crystal; symmetry; case; method; remark; polycrystalline longitudinal sound velocity [km s⁻¹]; vt (polycrystal) [km s⁻¹]; Debye temperature ΘD from the average sound velocity [K]; measured
NaCl-type tin antimonide; -; -; PET-OMat-S (machine-learned potential); -; 3.483; 1.932; 207.4; SnSb (rhombohedral, incommensurately modulated superlattice, R-3m): Debye temperature 208 K (calorimetric, specific heat)
Ti3Cu; Pm-3n; -; WC; -; 6.066; 3.185; 429.7; -
antifluorite rubidium sulfide; -; -; CHGNet 0.3.0 (machine-learned potential); -; 2.638; 1.259; 123.4; -
Cs2KGaF6; Fm-3m; -; PET-OMAD-S (machine-learned potential); -; 3.695; 2.019; 256.2; -
OsTa2V; Fm-3m; -; PET-OMat-S (machine-learned potential); -; 4.824; 2.440; 323.8; -
MgAgAs-type AuScSn; -; -; MACE-MPA-0 (machine-learned potential); -; 3.868; 2.009; 234.6; -
SrTiO3; Pm-3m; on the lattice of SrMnO3; DFT (PBEsol); -; 9.184; 5.171; 776.2; "SrTiO3 (perovskite, Pm-3m): longitudinal speed of sound 8.03 km/s (isotropic aggregate value); unstrained SrTiO3 (Pm-3m): Debye temperature 490 K; unstrained SrTiO3 (perovskite, cubic, Pm-3m): transverse speed of sound 4.778 km/s (298 K, Hill average of single-crystal constants, ultrasonic pulse)"
GeSn; P63/mmc; -; WC; -; 3.433; 1.529; 176.9; -
As2In3P; P3m1; -; DFT (PBEsol); doubtful: the k-mesh, or the interpolation on it, may be too coarse; 4.154; 2.157; 238.8; -
MgPt2; Fd-3m; lattice fixed to that of NaPt2; PET-OMAD-S (machine-learned potential); -; 4.169; 2.208; 283.4; -
Al4PSb3; P-43m; lattice fixed to that of Ga4Sb3P; MACE-MPA-0 (machine-learned potential); -; 4.986; 2.737; 301.8; -
VAu7; Fm-3m; -; PET-OMat-S (machine-learned potential); -; 3.026; 0.986; 128.1; -
CuNiPt; F-43m; -; PET-OMat-S (machine-learned potential); -; 3.602; 0.561; 77.87; -
Mo3Ni; Pm-3m; -; PET-OMat-S (machine-learned potential); -; 5.309; 2.156; 298.4; -
Cu2LiLu; Fm-3m; -; PET-OMAD-S (machine-learned potential); -; 3.100; 0.859; 115.1; -
Al4As3P; Pm; -; DFT (PBEsol); -; 6.152; 3.410; 402.0; -